First-principles data

Measurements on InP (F-43m) find a static permittivity of 12.37 (table mostly at 300 K). We ran B3LYP on InP and found that its static dielectric constant is 13.1. Measurements on LiI (Fm-3m) find a static permittivity of 16.85. When LiI [Fm-3m] is calculated with PBE+D3, the static dielectric constant is 13.5. We ran PBEsol+U on ErFeO3 orthoferrite (remark: on the crystal relaxed again in that, with a U of 3.5 eV on Fe) and found that its static dielectric constant is 26.7. Experiment gives MgAl2O4 (Fd-3m) a static permittivity of 8.4 (spinel, single crystal, 100 Hz to 100 kHz). We ran r2SCAN0 on MgAl2O4 spinel and found that its static dielectric constant is 7.6. As measured, RbF (Fm-3m) has a static permittivity of 6.5 (NaCl structure, 300 K, 500 Hz to 20 MHz). When rock-salt RbF [Fm-3m] is calculated with revPBE, the static dielectric constant is 9.2. In the lab, Na3AlF6 (P21/c) shows a static permittivity of 8.1 (cryolite). When cryolite (Na3AlF6) is calculated with r2SCAN+D3, the static dielectric constant is 5.8. Experimentally, BaNd2ZnO5 (I4/mcm) has a static permittivity of 22.6 (ceramic, microwave frequency). When BaNd2ZnO5 [I4/mcm] is calculated with r2SCAN+D4, the static dielectric constant is 23.6. Measurements on PrAlO3 (R-3c) find a static permittivity of 25. We ran DFT-r2SCAN on PrAlO3 [R-3c] and found that its static dielectric constant is 24.0. As measured, LaNbO4 (C2/c) has a static permittivity of 19.3 (ceramic, microwave frequency). When fergusonite LaNbO4 [C2/c] is calculated with B3LYP, the static dielectric constant is 15.8. In experiments on CsI (Pm-3m), the static permittivity is 6.56 (CsCl structure, 300 K, 500 Hz to 20 MHz). When CsCl-type CsI [Pm-3m] is calculated with DFT-PBEsol, the static dielectric constant is 7.8. In the lab, LiH (Fm-3m) shows a static permittivity of 12.9. When rock-salt LiH is calculated with DFT (LDA), the static dielectric constant is 14.4. In experiments on CaWO4 (I41/a), the static permittivity is 10 (ceramic, microwave frequency, sintered 1150 C). When tetragonal CaWO4 is calculated with revPBE+D3, the static dielectric constant is 11.1.